compound  space group  case  functional  remark  result  experiment
(10-11)-oriented RuKO<sub>3</sub> surface  #166  13.4 Å slab  AM05  -  E<sub>vac</sub> − E<sub>F</sub> 2.9 eV  -
PbSi<sub>2</sub>  #156  V<sub>Si</sub><sup>0</sup> (site 6 of 8), simulation box of 36 atoms  r²SCAN  -  electronic DOS in a window of about ±0.4 eV centered on the Fermi energy 0.216 states/eV per atom  -
(110)-oriented Ni<sub>5</sub>Pt<sub>2</sub>Mn<sub>3</sub> surface  #47  8.4 Å slab  HSE03  -  electronic DOS in a window of about ±0.2 eV centered on the Fermi energy 0.300 states/eV per atom; electron spin polarization in an energy window around E<sub>F</sub> -43.74 %; largest on-site spin moment 4.213 μB  -
(001)-oriented NaPoSe<sub>2</sub> surface  #141  11.9 Å slab  r2SCAN+SOC  -  electronic DOS in a window of about ±0.2 eV centered on the Fermi energy 0.230 states/eV per atom  -
TaNb7  I4/mmm  (100) surface, 9.2 Å film  r²SCAN  -  E<sub>vac</sub> − E<sub>F</sub> 4.6 eV  -
PtIr<sub>6</sub>Fe  #123  V<sub>Ir</sub><sup>0</sup> (next to 8 Ir and 4 Pt), simulation box of 32 atoms  r²SCAN  -  average outward displacement of the defect's nearest neighbors -0.034 Å; largest atomic shift in the host crystal 0.044 Å  -
(110)-oriented NaCl-type SrS surface  -  6.3 Å slab  rVV10  -  electron affinity 2.8 eV  -
Sn<sub>2</sub>Ge<sub>3</sub>C  #156  N<sub>C</sub>, 1 out of 4  r²SCAN  -  electronic DOS in a window of about ±0.4 eV centered on the Fermi energy 0.161 states/eV per atom  -
AgInTiS3  -  (010) film, about 8 Å thick (on the ordered crystal's own axes), with Tl for the outermost In  r²SCAN  -  ionization potential (IP) 4.2 eV  -
Al<sub>4</sub>AuRu<sub>3</sub>  #47  Pd<sub>Ru</sub> (14-fold site), 1 out of 12  r²SCAN  -  cell length a 3.084 Å; b lattice parameter 4.210 Å; cell length c 8.501 Å; mean dopant-site bond length (CN = 14) 2.815 Å; change in average atomic volume 0.427 %  -
TaIrGe  F-43m  Ru substituting for Ir, 1 in 8  r²SCAN  -  calculated maximum bandgap in the neighbourhood of the Fermi energy 0.994 eV; calculated E<sub>gap</sub> (HOMO-LUMO) 0.000 eV  undoped TaIrGe (cubic half-Heusler (LiAlSi-type), F-43m): band gap = 1.64 eV (ceramic, 300 K, UV-vis diffuse reflectance)
Al<sub>4</sub>Pt<sub>11</sub>Sn  #123  mid pair  HSE  doubtful: it includes the strain energy of another functional's geometry  pairwise interaction energy ΔE<sub>int</sub> (positive = repulsive) 0.710 eV  -
Ti5VGa6  Immm  -  r2SCAN+SOC  -  electronic DOS in a window of about ±0.4 eV centered on the Fermi energy 0.605 states/eV per atom  -
MoNi2  -  (001) film, about 11 Å thick, with Pt for the outermost Ni  SG4  -  E<sub>vac</sub> − E<sub>F</sub> 4.7 eV  -
ZrOsAs  P-62m  (10-10) surface, 22.7 Å film  HSE  -  electronic DOS in a window of about ±0.2 eV centered on the Fermi energy 0.373 states/eV per atom  -
Hf<sub>2</sub>TeSeH<sub>2</sub>I<sub>2</sub>  #6  -  vdW-DF  doubtful: it includes the strain energy of another functional's geometry  energy relative to the composition-weighted average of HfTeHI and HfSeHI in their R3m forms 0.918 meV atom⁻¹  -